Calculated properties

As measured, unstrained BaSnO3 (Pm-3m) has a volume of 13.87 Å³/atom (diffraction). perovskite barium metastannate (under uniaxial strain of -0.75% in the [110] direction) was studied in PET-OMat-S (machine-learned potential), where its volume equals 14.6 Å³ per atom.

Within DFT-PBE, Zr2TaNb2N5 (R3m) is found to have a DOS near EF (about ±0.2 eV) of 0.404 states/eV per atom.

Within DFT (LDA), Al2Cu (C2/m) is found to have a DOS near EF (about ±0.2 eV) of 0.296 states/eV per atom.

In experiments on unstrained BN (F-43m), the volume is 5.91 Å³/atom (diffraction). Within DFT (LDA), BN (P-6m2) (-0.8% biaxial strain in the (0001) plane) is found to have a volume of 8.6 Å³ per atom.

Within DFT-r2SCAN, AlB2N2P (P3m1) is found to have a unit-cell edge length a of 2.987 Å, a cell length c of 7.422 Å, a density of 3.115 g/cc and a ⟨dNN⟩ of 1.654 Å.

BaCaTi2O6 (P4/mmm) (shear strain of +3.6% between the [110] and [001] directions) was studied in DFT-PBE, where its calculated Eg equals 1.84 eV.

ZrNI (zirconium nitride iodide) (R-3m) ((0001)-plane biaxial strain: -1%) was studied in rev-vdW-DF2, where its direction-averaged hole mass mh (harmonic mean) equals 0.596 m_0, its E_strained − E_unstrained equals 2.853 meV atom⁻¹ and its mean in-plane normal stress in the tension-positive convention equals -2.192 GPa.

Within DFT-PBEsol, HfZrO4 (hafnium zirconate) (I-4m2) is found to have a unit-cell edge length a of 3.986 Å, a cell length c of 10.56 Å, a density of 6.602 g/cc and a ⟨dNN⟩ of 2.057 Å.

Within DFT-PBEsol, FePtCo6 (P4/mmm) is found to have a DOS near EF (about ±0.2 eV) of 1.159 states/eV per atom, a spin polarization near the Fermi level of -63.26 % and a maximum local spin moment of 2.544 Bohr magnetons.

Mn2Pt3Ni3 (P4mm) was studied in DFT-PBE, where its DOS near EF (about ±0.2 eV) equals 0.927 states/eV per atom, its spin polarization near the Fermi level equals 12.01 % and its maximum local spin moment equals 3.634 Bohr magnetons.

GaAlNBi (Pmm2) was studied in DFT-r2SCAN, where its DOS near EF (about ±0.2 eV) equals 0.319 states/eV per atom and its average vF equals 7.796 10⁵ m/s.

Within PET-OMAD-S (machine-learned potential), Zn3In2Si3N8 (Pm) is found to have a formation energy per atom of -0.50 eV/atom.

TiGe (P6_3/mmc) (starting from the P63/mmc structure) was studied in DFT-r2SCAN, where its DOS near EF (about ±0.2 eV) equals 0.252 states/eV per atom and its average vF equals 3.540 10⁵ m/s.

Within DFT-PBEsol, Sr2HfZrO6 (I4/m) is found to have a lowest ω_opt(Γ) (< 0 if imaginary) of -79.44 cm^-1.

MgZn4O5 (I-4m2) (pressurized to 5 GPa) was studied in DFT-r2SCAN, where its volume equals 11.5 Å³ per atom.

MgCd (Fd-3m) (on the lattice of LiCd) was studied in DFT-PBEsol, where its ⟨dNN⟩ equals 2.863 Å and its mean bond length between the Mg site and its 8 nearest neighbours equals 2.863 Å.

Within vdW-DF, MoCrS6 (Pm) (remark: doubtful: the gap is so narrow that the bands may be crossed or inverted) is found to have a calculated direct gap Eg,dir of 0.394 eV.

Within DFT-PBEsol, In2AlGaO6 (Cm) (-1.5% biaxial strain in the (100) plane) is found to have an E_strained − E_unstrained of 4.513 meV atom⁻¹ and a mean in-plane normal stress in the tension-positive convention of -3.711 GPa.

Within SevenNet-l3i5 (machine-learned potential), PbSbO3 (Pm-3m) is found to have a formation energy per atom of -1.12 eV/atom.

KHF2 (potassium acid fluoride) (I4/mcm) was studied in GW (G₀W₀@PBE), where its calculated Eg equals 11.59 eV.

Li3LaBi2 (P-3m1) (+2% biaxial strain in the (0001) plane, other dimensions held) was studied in DFT-PBEsol, where its ⟨dNN⟩ equals 2.958 Å, its minimum distance from La to its nearest neighbors equals 3.339 Å and its distance from lanthanum to the furthest atom in its first coordination sphere equals 3.813 Å.

Mg2Cu3O5 (I-4m2) was studied in SevenNet-0 (machine-learned potential), where its bulk elastic modulus equals 105 GPa.

Within MACE-MPA-0 (machine-learned potential), CoVSi2 (P21) is found to have a formation energy per atom of -0.47 eV/atom.

cubic PbTiO3 (Pm-3m) (started as Pmmm) was studied in TPSS, where its energy per atom referenced to the Pm-3m structure equals 0.00 meV atom⁻¹.